lanthanum copper oxysulfide (P4/nmm), on the r2SCAN structure
functional: PBE0
calculated least direct gap: 3.60 eV
experiment: band gap = 3.14 eV (tetragonal, direct)

lithium zinc nitride (F4̄3m)
functional: B3LYP
calculated least direct gap: 2.14 eV
experiment: band gap = 1.91 eV (at an unstated temperature)

cadmium germanium phosphide chalcopyrite
functional: HSE06
calculated least direct gap: 1.68 eV
experiment: band gap = 1.8 eV

KDP-type ammonium dihydrogen arsenate
functional: B3LYP
calculated least direct gap: 6.47 eV

SZO (Pnma), on the r2SCAN structure
functional: HISS
calculated least direct gap: 6.20 eV

euclase (BeAlSiO₄(OH))
functional: RPBE
calculated least direct gap: 5.52 eV

Li₂In₂SiS₆ (Cc)
functional: revPBE
calculated least direct gap: 2.21 eV
experiment: band gap = 3.61 eV

rock-salt lead selenide (Fm3̄m), on the r2SCAN+rVV10 structure
functional: QSGW with the vertex
calculated least direct gap: 0.89 eV
experiment: smallest direct gap = 0.29 eV (rocksalt, 300 K, direct)

Ba3P3O10Cl (Pca21), on the r2SCAN structure
functional: G0W0@PBE
calculated least direct gap: 8.15 eV

defect chalcopyrite zinc thiogallate
functional: HSE06
calculated least direct gap: 3.50 eV

rock-salt rubidium chloride (Fm3̄m), on the r2SCAN+rVV10 structure
functional: LC-ωPBE
calculated least direct gap: 11.72 eV
experiment: band gap = 8.35 eV (NaCl structure)

Ba₃Ta₂Se₉ (P2₁/c), on the r2SCAN+rVV10 structure
functional: r2SCANh
calculated least direct gap: 2.02 eV
experiment: band gap = 1.6 eV (monoclinic Ba3TM2Se9 type, powder, 298 K, UV-vis diffuse reflectance)

wurtzite-derived zinc silicon nitride, on the r2SCAN structure
functional: r2SCAN0
calculated least direct gap: 6.23 eV

La₂ZrS₅ (Pnma)
functional: PBE0
calculated least direct gap: 2.54 eV

cubic perovskite cesium calcium chloride (Pm3̄m), on the r2SCAN+rVV10 structure
functional: PBE0
calculated least direct gap: 7.79 eV

thenardite-type silver sulphate
functional: PBE
calculated least direct gap: 1.46 eV